Simulation summary

formula; space group; method; shear modulus [GPa]; Young's modulus E [GPa]; expt.
K2Rb2OCl2; I4/mmm, tetragonal; r2SCAN+rVV10; 9; 24; -
zircon-type HfSiO4; -; r2SCAN+rVV10; 116; 299; Young's modulus 297 GPa (powder, nanoindentation)
Na5PS4Br2; Amm2, orthorhombic; r2SCAN+rVV10; 7; 20; -
TiS3; P2_1/m, monoclinic; r2SCAN+rVV10; 27; 68; -
Hf16NiBe15HgRb2Te16; P1, triclinic; r2SCAN+rVV10; 26; 63; -
Ga3NiYGe; I4mm, tetragonal; r2SCAN; 43; 113; -
FeNi4O5; I4/m, tetragonal; r2SCAN+U; 95; 247; -
Fe7Cu4Si3; Cmmm; r2SCAN; 69; 185; -
Nd6La13O28; P-3m1, trigonal; r2SCAN; 39; 105; -
Sc4Ca3O9; Amm2, orthorhombic; r2SCAN; 83; 211; -
CdMgCa3O5; P1, triclinic; r2SCAN; 78; 195; -
CaC2; R-3m, rhombohedral; r2SCAN+rVV10; 36; 93; -
Sc6NiS5; C2/m, monoclinic; r2SCAN; 62; 152; -
AgBa8Li3Na4Te8F8; P-42m, tetragonal; r2SCAN+rVV10; 21; 54; -
MnSiAs2O6; P-1, triclinic; r2SCAN+U; 14; 35; -
Ca4(CN2)N2; Pnma; r2SCAN+rVV10; 30; 78; -
Al4Co3Li; Im-3m, cubic; r2SCAN; 88; 220; -
RhGaO3; R-3, rhombohedral; r2SCAN; 92; 244; -
Al3InNi14Co26NdLiB12; R3m, rhombohedral; r2SCAN; 100; 260; -
Mg2HfTi2CN4; Immm; r2SCAN; 163; 390; -
Cu2Si4O9; P2_1/c, monoclinic; r2SCAN+U+rVV10; 27; 60; -
Sc5Ge2S3; Cmmm, orthorhombic; r2SCAN; 59; 149; -
Pt3Th; Pm-3m, cubic; r2SCAN; 40; 112; -
Be2SiC2; P-4m2, tetragonal; r2SCAN; 232; 513; -
Hf12Ga4Sn5B12; P31m; r2SCAN; 106; 258; -
TlScHfSe4; Pnma; r2SCAN; 29; 73; -
Al3Ga5GeO14; P1, triclinic; r2SCAN; 114; 295; -
Mo6HfS14I4Br2Cl6; C2/m, monoclinic; r2SCAN+D4; 9; 24; -
Y2AlSiO5N; C2; r2SCAN; 70; 178; -
KCu6O8; C2/m; r2SCAN+U+rVV10; 24; 61; -
Ga3Zr8Si5Te8; P-4m2; PBEsol; 71; 173; -
Ti9Ni7O24; R3, rhombohedral; r2SCAN; 82; 216; -